DFT results

AM05 gives a Ga-for-Ge substitution (Ga_Ge) in Ag2BaGe2 in I4/mmm (25% Ga-doped) a density of states within about 0.4 eV of the Fermi level of 0.397 states/eV per atom. MACE-MPA-0+D3(BJ) (machine-learned potential) predicts that an isolated sheet of RhInBr6 in C2 (2L) has a cleavage energy of 0.2 J/m². HSE06 gives the (10-11) surface of LaV6Sn6 in P6/mmm (8.4 Å film) (remark: doubtful: it includes the strain energy of another functional's geometry) a surface energy of 1.5 J/m². r2SCAN predicts that Ni5PtFe6 in Cmmm has a density of states within about 0.4 eV of the Fermi level of 0.623 states/eV per atom, a spin polarisation near the Fermi level of -55.95 % and a largest spin moment on one atom of 3.033 μB. vdW-DF3-opt1 gives Ag6AuPd in P-6m2 a density of states within about 0.4 eV of the Fermi level of 0.270 states/eV per atom. LDA predicts that a (100)-oriented Pd2SrP4 surface in I4/mmm (film 3.4 angstroms in thickness) has a density of states within about 0.2 eV of the Fermi level of 0.313 states/eV per atom. LDA predicts that the (111) surface of Ti3Sb in Pm-3m (7.1 Å film) has a calculated band gap of 0.0 eV. In experiments on bulk Ti3Sb (Pm-3n), the band gap is 0 eV (a metal, no gap). r2SCAN gives a (10-11)-oriented Pt4Co surface in R-3m (film 4.7 angstroms in thickness) a surface energy of 1.9 J/m². PBEsol gives a (100)-oriented monoclinic hafnium oxide surface in P2_1/c (film 5.0 angstroms in thickness) an electron affinity of 3.8 eV. As measured, HfO2 (phase not stated) has an electron affinity of 2.5 eV. PBEsol predicts that a N-for-S substitution (N_S) (site 5 of 6) in Zn2HgCd3S6 in P3m1 (1/18 substitution) has a substitution energy of 3.6 eV. HSE06 gives a neutral missing Al atom (v_Al) in ordered In0.75Al0.25Sb in C2 (calculated in a cell of 48 atoms) (remark: doubtful: the k-mesh, or the interpolation on it, may be too coarse) a calculated widest gap near the Fermi level of 0.574 eV. r2SCAN predicts that a Se-for-O substitution (Se_O) in Cu2SrO2 in I4_1/amd (1/20 substitution) has a substitution energy of 2.4 eV. LDA (VWN) gives NiCo in P-6m2 a net magnetic moment of 1.1 μB per atom. In the lab, Co0.5Ni0.5 (alloy, fcc, Fm-3m) shows a saturation moment per atom of 1.173 μB (298 K). HSE06 gives As substituting for Te (site 3 of 5) in W4Se3Te5 in P3m1 (1 in 15) (remark: doubtful) a calculated widest gap near the Fermi level of 0.961 eV, a net spin moment of the cell of 0.500 μB and a largest spin moment on one atom of 0.106 μB. r2SCAN gives a Cd-for-B substitution (Cd_B) in lithium borocarbide in P6_3/mmc (1/18 substitution) a substitution energy of 8.7 eV. MACE-MPA-0 (machine-learned potential) predicts that Co9MoTa2 in P-3m1 has a bulk modulus of 229 GPa.